Calculations on MnP-type PtGe in Pnma (-0.5% biaxial strain in the (001) plane) with DFT (PBEsol) yield a density of states within about 0.2 eV of the Fermi energy of 0.250 states/eV per atom, an E_strained − E_unstrained of 0.607 meV atom⁻¹ and a mean in-plane stress σ∥ (positive = tensile) of -1.177 GPa.
Calculations on wurtzite GaN in P63mc (+3% biaxial strain in the (11-20) plane, other dimensions held) with Stillinger-Weber (force field) yield an E_strained − E_unstrained of 30.31 meV atom⁻¹ and a mean in-plane stress σ∥ (positive = tensile) of 13.43 GPa.
Calculations on Li6Ti2CrF18 in P-3m1, #164 with r2SCAN meta-GGA yield a computed Eg sampled on the k-grid (possibly larger than the full-zone gap, set to 0 when less than 0.1 eV) of 0.86 eV.
Calculations on SnSi5C6 in P3m1 with DFT (PBEsol) (remark: without LO-TO splitting) yield a highest-frequency Γ mode without LO–TO splitting of 934 cm-1.
With GW (G0W0@PBE), we obtain for SnSSe in P6_3mc, #186 (+1.6% biaxial strain parallel to (0001)) a computed band gap of 1.03 eV. As measured, SnSSe (alloy, P-3m1) has a band gap of 1.59 eV (nanostructure, diffuse reflectance).
With r2SCAN meta-GGA, we obtain for HfTi4C2N3 in R3m, #160 (-1% biaxial strain parallel to (0001)) a density of states within about 0.2 eV of the Fermi energy of 0.274 states/eV per atom, an E_strained − E_unstrained of 4.126 meV atom⁻¹ and a mean in-plane stress σ∥ (positive = tensile) of -6.228 GPa.
With DFT (PBE), we obtain for Sc3Ga2AlN6 in Cm, #8 (under 8 GPa pressure) a computed band gap of 2.07 eV.
Calculations on WReS4 in Pm with DFT-LDA yield a density of states within about 0.4 eV of the Fermi energy of 0.312 states/eV per atom.
With HSE06 hybrid DFT, we obtain for wurtzite beryllia (+0.8% biaxial strain parallel to (10-10)) a computed Eg^dir of 9.361 eV. Measurements on unstrained BeO (P63mc) find a band gap of 10.6 eV.
With DFT (PBE), we obtain for In2AlAsSb2 in Pm, #6 (+0.5% biaxial strain parallel to (010)) a unit-cell parameter a of 7.819 angstrom, a lattice parameter b of 4.463 angstrom, a unit cell dimension c of 11.06 angstrom, a density of 4.947 g/cm^3, a nearest-neighbor distance averaged over all atoms of 2.676 angstrom and a d_min(Al–first shell) of 2.600 angstrom.
With GFN1-xTB (tight binding), we obtain for SnGeSi10 in Cm, #8 (+2.4% equibiaxial strain in (001), other strain components zero) an E_strained − E_unstrained of 14.45 meV atom⁻¹ and a mean in-plane stress σ∥ (positive = tensile) of 3.909 GPa.
Calculations on HgZnS2 in Cm, #8 (-1.5% uniaxial deformation along [010]) with DFT (PBEsol) yield a hole conductivity effective mass (directional harmonic mean) of 0.194 mₑ, an E_strained − E_unstrained of 1.005 meV atom⁻¹ and a uniaxial stress (tension positive) of -0.913 GPa.
With DFT (PBE), we obtain for rock-salt zirconium monoarsenide a mean atomic volume of 20.4 Å^3/atom. In experiments on ZrAs (P63/mmc), the volume is 20.16 Å³/atom (diffraction).
With DFT (PBE), we obtain for KLaRu2O6 in P4/mmm (+1.2% uniaxial strain along [001]) a mean atomic volume of 12.4 Å^3/atom.
Calculations on GaSBr in Pmmn, #59 (-2.4% uniaxial deformation along [010]) with revPBE+D3 yield an E_strained − E_unstrained of 2.643 meV atom⁻¹ and a uniaxial stress (tension positive) of -1.498 GPa.
Calculations on beta-mercuric sulfide in F-43m, #216 with r2SCAN meta-GGA yield a mean atomic volume of 26.1 Å^3/atom. As measured, it has a volume of 25.05 Å³/atom (diffraction).
With DFT (PBEsol), we obtain for Ru3Ge in Pm-3m, #221 (remark: without LO-TO splitting) a highest-frequency Γ mode without LO–TO splitting of 214 cm-1.
Calculations on Zn2CdWO6 in Imm2, #44 with LDA+U (remark: doubtful) yield a hole conductivity effective mass (directional harmonic mean) of 1.247 mₑ.
Calculations on SnSiO4 in Cmmm, #65 with GW (G0W0@PBE) yield a computed band gap of 4.14 eV.
Calculations on a two-dimensional (2D) nanosheet of NbSeTe with PET-OMat-S (machine-learned potential) (remark: without LO-TO splitting) yield a highest-frequency Γ mode without LO–TO splitting of 260 cm-1.
Calculations on SnMgO2 in P4mm, #99 (under 6 GPa pressure) with DFT-LDA yield a mean atomic volume of 14.1 Å^3/atom.
With DFT (PBE), we obtain for Ag2InGaS4 in I-4 (at 2 GPa) a unit-cell parameter a of 5.790 angstrom, a unit cell dimension c of 10.94 angstrom, a density of 4.786 g/cm^3, a nearest-neighbor distance averaged over all atoms of 2.383 angstrom, a d_min(In–first shell) of 2.487 angstrom and a longest In–X distance (X = first-shell neighbor) of 2.487 angstrom.
With MS2, we obtain for WMo3SeTe7 in Pm, #6 a density of states within about 0.4 eV of the Fermi energy of 0.282 states/eV per atom.
Calculations on Ba3InCoO6 in R-3c with PBE+U yield a net magnetic moment μ of 0.00 μB per atom.
Calculations on KNbO2S in P4mm, #99 (+4.5% equibiaxial strain in (001), other strain components zero) with MACE-MPA-0 (machine-learned potential) yield an E_strained − E_unstrained of 49.15 meV atom⁻¹ and a mean in-plane stress σ∥ (positive = tensile) of 8.377 GPa.
Calculations on antifluorite diiridium phosphide with DFT (PBEsol) yield a Debye temperature from elastic wave velocities of 350.9 K.
With DFT (PBE), we obtain for HFeS2 in Cmcm, #63 (remark: doubtful) a density of states within about 0.2 eV of the Fermi energy of 0.734 states/eV per atom.
With HSE06 hybrid DFT, we obtain for a sheet of SbAsSeTe2 (on the lattice of SbScSeTe2) a computed band gap of 0.96 eV.
With r2SCAN meta-GGA, we obtain for WGeSi in Cm, #8 a unit-cell parameter a of 12.23 angstrom, a lattice parameter b of 4.624 angstrom, a unit cell dimension c of 4.613 angstrom, a density of 11.06 g/cm^3, a nearest-neighbor distance averaged over all atoms of 2.619 angstrom and a ∠(a, c) of the conventional cell of 100.7 degrees.
Calculations on wolframite InTaO4 in P2/c with DFT (PBEsol) yield a static dielectric constant κ of 17.6.
Calculations on TiHfSiN in R3m with PET-MAD-S 1.6 (machine-learned potential) (remark: without LO-TO splitting) yield a highest-frequency Γ mode without LO–TO splitting of 558 cm-1.
With DFT-LDA, we obtain for TiPI in P3m1, #156 a conduction-band effective mass of 0.76 mₑ.